Calculated properties

## Y2MnFeO6 in P21/c
DFT-r2SCAN results
remark: the magnetic order is undecided
maximum magnetic moment on an individual atom: 3.76 Bohr magnetons
saturation magnetization: 0.10 T
unsigned degree of spin polarisation at E_F: 100 %
energy of the lowest non-ferromagnetic order relative to the ferromagnetic state: -134.3 meV per magnetic atom

## Co5Ni3B7 in Pmm2
DFT-r2SCAN results
maximum magnetic moment on an individual atom: 0.93 Bohr magnetons
saturation magnetization: 0.00 T
unsigned degree of spin polarisation at E_F: 0.0 %
energy of the lowest non-ferromagnetic order relative to the ferromagnetic state: -22 meV per magnetic atom

## MnVF4 in Cmmm
r²SCAN+U results
maximum magnetic moment on an individual atom: 4.27 Bohr magnetons
saturation magnetization: 0.30 T
energy of the lowest non-ferromagnetic order relative to the ferromagnetic state: -9 meV per magnetic atom

## RuO(PO4) in C2/c
DFT-PBE results
maximum magnetic moment on an individual atom: 0.88 Bohr magnetons
saturation magnetization: 0.00 T
energy of the lowest non-ferromagnetic order relative to the ferromagnetic state: -60 meV per magnetic atom

## CsCuNpTe3 in Cmcm
r²SCAN+rVV10 results
maximum magnetic moment on an individual atom: 3.32 Bohr magnetons
saturation magnetization: 0.00 T
energy of the lowest non-ferromagnetic order relative to the ferromagnetic state: -51 meV per magnetic atom

## Mn8CoGa in Pmn21
DFT-r2SCAN results
maximum magnetic moment on an individual atom: 3.85 Bohr magnetons
saturation magnetization: 0.00 T
unsigned degree of spin polarisation at E_F: 0.0 %

## LiCrB4 in P6/mmm
DFT-r2SCAN results
maximum magnetic moment on an individual atom: 1.86 Bohr magnetons
saturation magnetization: 0.00 T
unsigned degree of spin polarisation at E_F: 0.0 %
energy of the lowest non-ferromagnetic order relative to the ferromagnetic state: -207.3 meV per magnetic atom

## CoF2 in I-42d
r²SCAN+U results
maximum magnetic moment on an individual atom: 2.53 Bohr magnetons
saturation magnetization: 0.00 T
energy of the lowest non-ferromagnetic order relative to the ferromagnetic state: -23 meV per magnetic atom
expt.: CoF2 (P42/mnm): ordered moment = 2.57 μB (for Co, at a low temperature)

## SrCuIO6 in R3
r²SCAN+rVV10 results
remark: the magnetic order is undecided
maximum magnetic moment on an individual atom: 1.02 Bohr magnetons
saturation magnetization: 0.00 T
energy of the lowest non-ferromagnetic order relative to the ferromagnetic state: -1 meV per magnetic atom

## Ta2VB4C in P63/mmc
DFT-r2SCAN results
remark: the magnetic order is undecided
maximum magnetic moment on an individual atom: 0.31 Bohr magnetons
saturation magnetization: 0.00 T
unsigned degree of spin polarisation at E_F: 0.0 %
energy of the lowest non-ferromagnetic order relative to the ferromagnetic state: -3 meV per magnetic atom

## PuPtZn in Imma
DFT-PBE results
maximum magnetic moment on an individual atom: 5.08 Bohr magnetons
saturation magnetization: 0.00 T
unsigned degree of spin polarisation at E_F: 0.0 %
energy of the lowest non-ferromagnetic order relative to the ferromagnetic state: -3 meV per magnetic atom

## Tl2CuF4 in I4/mmm
r²SCAN+rVV10 results
remark: the magnetic order is undecided
maximum magnetic moment on an individual atom: 0.74 Bohr magnetons
saturation magnetization: 0.00 T
energy of the lowest non-ferromagnetic order relative to the ferromagnetic state: -1 meV per magnetic atom

## MnP2O6 in Ibam
r²SCAN+rVV10 results
maximum magnetic moment on an individual atom: 4.06 Bohr magnetons
saturation magnetization: 0.00 T
energy of the lowest non-ferromagnetic order relative to the ferromagnetic state: -5.3 meV per magnetic atom

## cubic double perovskite Sr2FeMoO6
DFT-r2SCAN results
maximum magnetic moment on an individual atom: 3.74 Bohr magnetons
saturation magnetization: 0.38 T
unsigned degree of spin polarisation at E_F: 100 %
expt.: Sr2FeMoO6 (tetragonal double perovskite, I4/m): saturation magnetisation = 0.251 T (room-temperature value implied)

## NiMn2GeO6 in R-3
r²SCAN+rVV10 results
maximum magnetic moment on an individual atom: 3.96 Bohr magnetons
saturation magnetization: 0.00 T
energy of the lowest non-ferromagnetic order relative to the ferromagnetic state: -73 meV per magnetic atom

## CoFe3Al2O8 in C2221
r²SCAN+U results
maximum magnetic moment on an individual atom: 3.99 Bohr magnetons
saturation magnetization: 0.24 T
energy of the lowest non-ferromagnetic order relative to the ferromagnetic state: -61 meV per magnetic atom

## Eu2(BO3)Cl in P-3m1
DFT-PBE results
maximum magnetic moment on an individual atom: 6.77 Bohr magnetons
saturation magnetization: 1.35 T
unsigned degree of spin polarisation at E_F: 89 %
energy of the lowest non-ferromagnetic order relative to the ferromagnetic state: 0.0 meV per magnetic atom

## Na5Mn4O10 in P1
r²SCAN+U results
maximum magnetic moment on an individual atom: 3.31 Bohr magnetons
saturation magnetization: 0.00 T
energy of the lowest non-ferromagnetic order relative to the ferromagnetic state: -3 meV per magnetic atom

## Ni6Fe3Si3O16 in R3m
DFT-r2SCAN results
remark: the magnetic order is undecided
maximum magnetic moment on an individual atom: 3.70 Bohr magnetons
saturation magnetization: 0.69 T
unsigned degree of spin polarisation at E_F: 100 %
energy of the lowest non-ferromagnetic order relative to the ferromagnetic state: -96 meV per magnetic atom

## Gd2Co6Ni11 in R-3m
DFT-PBE results
maximum magnetic moment on an individual atom: 7.05 Bohr magnetons
saturation magnetization: 0.01 T
unsigned degree of spin polarisation at E_F: 60 %
energy of the lowest non-ferromagnetic order relative to the ferromagnetic state: -8 meV per magnetic atom

## CuWCl6 in R3
r²SCAN+rVV10 results
maximum magnetic moment on an individual atom: 0.61 Bohr magnetons
saturation magnetization: 0.06 T
energy of the lowest non-ferromagnetic order relative to the ferromagnetic state: 12 meV per magnetic atom

## Fe2NiIrAl in I4mm
DFT-r2SCAN results
maximum magnetic moment on an individual atom: 3.16 Bohr magnetons
saturation magnetization: 1.31 T
unsigned degree of spin polarisation at E_F: 67 %
energy of the lowest non-ferromagnetic order relative to the ferromagnetic state: 7 meV per magnetic atom

## CoFe4AlO8 in C2/m
r²SCAN+U results
maximum magnetic moment on an individual atom: 3.92 Bohr magnetons
saturation magnetization: 0.32 T
energy of the lowest non-ferromagnetic order relative to the ferromagnetic state: -128 meV per magnetic atom

## CrSbO4 in Cmmm
r²SCAN+U results
maximum magnetic moment on an individual atom: 2.44 Bohr magnetons
saturation magnetization: 0.00 T
energy of the lowest non-ferromagnetic order relative to the ferromagnetic state: -2 meV per magnetic atom